First-principles data

At the PBE level, NiCuSeTe (space group Pmm2, No. 25) shows a density of states within about 0.4 eV of the Fermi level of 0.875 states/eV per atom.
At the PBEsol level, HfZr5N6 (space group C2/m) (+2% biaxial strain in the (100) plane, other dimensions held) shows a density of states within about 0.4 eV of the Fermi level of 0.319 states/eV per atom, an energy relative to the unstrained cell of 18.43 meV/atom and a mean in-plane stress, positive in tension of 11.83 GPa.
According to PBEsol, Pt8GeSi7 (space group Pm, No. 6) has a density of states within about 0.4 eV of the Fermi level of 0.249 states/eV per atom.
At the PBEsol level, Zr5HfCN5 (space group P3m1) (+3% uniaxial strain along [1-100]) shows a density of states within about 0.4 eV of the Fermi level of 0.297 states/eV per atom, an energy relative to the unstrained cell of 11.94 meV/atom and a uniaxial stress, positive in tension of 11.11 GPa.
According to r2SCAN, NbTi3O8 (space group Pmm2) (+2.4% biaxial strain in the (010) plane) (remark: doubtful) has a density of states within about 0.4 eV of the Fermi level of 0.320 states/eV per atom.
At the PBEsol level, Ru2TiWO8 (space group P2/m, No. 10) (uniaxial [001] strain of +1.5%, laterally clamped) shows a density of states within about 0.4 eV of the Fermi level of 0.519 states/eV per atom, an energy relative to the unstrained cell of 2.224 meV/atom and a uniaxial stress, positive in tension of 4.998 GPa.
According to r2SCAN, MoKO4 (space group I41/a, No. 88) (remark: doubtful) has a density of states within about 0.4 eV of the Fermi level of 0.803 states/eV per atom.
In experiments on CrLaGe3 (hexagonal BaNiO3-type, P63/mmc), the ordered moment is 1.22 μB (for Cr, neutron diffraction). According to PBE, CrLaGe3 (space group P63/mmc, No. 194) (antiferromagnetic order between adjacent (0001) planes) has a density of states within about 0.4 eV of the Fermi level of 0.542 states/eV per atom, a largest spin moment on one atom of 1.837 μB and an energy relative to the ferromagnetic start of 88.45 meV per Cr atom.